Calculated properties

| compound | symmetry | case | theory | remark | result | experimental value |
|---|---|---|---|---|---|---|
| cubic Na3SbSe4 | I-43m | +2% biaxial strain in the (001) plane, other dimensions held | PBEsol | without LO-TO splitting | highest-frequency Γ mode without LO–TO splitting 244 1/cm | - |
| KBiZr2O6 | Pmm2 | - | LDA | doubtful: it includes the strain energy of another functional's geometry | formation energy per atom -2.8 eV atom⁻¹ | - |
| ScAlGa6O12 | P1 | +0.75% biaxial strain in the (001) plane | PET-MAD-S 1.6 (machine-learned potential) | - | strain-induced change in total energy 1.163 meV atom⁻¹; mean in-plane normal stress in the tension-positive convention 2.330 GPa | - |
| In2Ga5AlP8 | P3m1 | - | PBEsol | - | formation energy per atom -0.3 eV atom⁻¹ | - |
| InGaN2 | P-4m2 | +0.5% biaxial strain in the (001) plane | PBE+D4 | - | strain-induced change in total energy 0.315 meV atom⁻¹; mean in-plane normal stress in the tension-positive convention 0.895 GPa | - |
| Al3N2P | P3m1 | - | r2SCAN | - | formation energy per atom -1.0 eV atom⁻¹ | - |
| MoReTe4 | C2/m | - | r2SCAN+rVV10 | - | DOS near E_F (about ±0.4 eV) 0.358 states/eV per atom | - |
| Mg4ZrSnO8 | F-43m | - | rigid-ion Morse (force field) | without LO-TO splitting | highest-frequency Γ mode without LO–TO splitting 921 1/cm | - |
| Mg2PdZn | P4/mmm | +0.5% uniaxial strain along [001] | PBEsol | - | cell volume per atom 16 Å^3/atom | - |
| Ag3Bi2SbS6 | P-3m1 | at 1.5 GPa | LDA | - | cell volume per atom 20 Å^3/atom | - |
| IGZO | R3m | +2% biaxial strain in the (0001) plane | PET-MAD-S 1.6 (machine-learned potential) | - | cell volume per atom 12 Å^3/atom | - |
| tungsten trioxide | Cmcm | -2% uniaxial strain along [100] | HSE06@PBE | - | calculated band gap 3.0 eV | unstrained WO3 (phase not stated): band gap 2.8 eV (orthorhombic) |
| Mo6SbTe8 | R-3 | - | r2SCAN | doubtful: it includes the strain energy of another functional's geometry | formation energy per atom -0.2 eV atom⁻¹ | - |
| Pb2NbTiO6 | P4/mmm | +3% uniaxial strain along [110] | PBE | - | a-axis lattice constant 4.065 Å; c-axis lattice parameter 8.009 Å; D_calc 8.178 g/cc; average nearest-neighbor distance 2.161 Å; shortest bond length from O to its first coordination sphere 1.989 Å; maximum first-shell O–neighbour separation r_max 2.032 Å | - |
| NbP | I41md | - | PET-OMAD-S (machine-learned potential) | - | elastic stiffness constant C44 89.39 GPa; Poisson's ratio (Hill) 0.278; aggregate compressional wave velocity V_P 6.733 km/s; v_t (polycrystal) 3.735 km/s; elastic Debye temperature θ_D 496.0 K | C44 109 GPa (tetragonal non-centrosymmetric, single crystal, 77 K, ultrasound pulse-echo) |
| fluorite-type tin dioxide | Fm-3m | - | PBE | - | D_calc 7.321 g/cc; average nearest-neighbor distance 2.231 Å; a-axis lattice constant 5.152 Å; average of the 8 shortest interatomic distances from the Sn site 2.231 Å | SnO2 (phase not stated): density 6950 kg/m³, or 6.95 g/cm³ (tetragonal) |
| MnFe2CoNi8 | P4/mmm | -4.5% uniaxial strain along [001] | PET-OMat-S (machine-learned potential) | - | cell volume per atom 11 Å^3/atom | - |
| Cu2InAlS4 | I-4 | +1% biaxial strain in the (001) plane | PET-OMat-S (machine-learned potential) | - | cell volume per atom 20 Å^3/atom | - |
| Ga3O4 | Fd-3m | +1.6% uniaxial strain along [001] | PBE | - | D_calc 5.657 g/cc; average nearest-neighbor distance 2.046 Å; shortest bond length from Ga to its first coordination sphere 2.044 Å; maximum first-shell Ga–neighbour separation r_max 2.073 Å; ⟨ε_⊥⟩ -0.577 % | - |
| MgTaO3 | Pm-3m | - | SevenNet-0 (machine-learned potential) | - | formation energy per atom -2.2 eV atom⁻¹ | - |
| Co4HfZrGe4 | Cmmm | - | r2SCAN | - | cell volume per atom 14 Å^3/atom | - |
| SrGaGeH | P3m1 | +1% biaxial strain in the (10-10) plane | PET-OMat-S+D3(BJ) (machine-learned potential) | - | strain-induced change in total energy 1.296 meV atom⁻¹; mean in-plane normal stress in the tension-positive convention 1.067 GPa | - |
| NiRu2Zn | P4/mmm | - | AM05 | - | cell volume per atom 13 Å^3/atom | - |
| Ga2Pb | Fd-3m | - | PBE | - | a-axis lattice constant 8.266 Å; D_calc 8.154 g/cc; average nearest-neighbor distance 3.091 Å | - |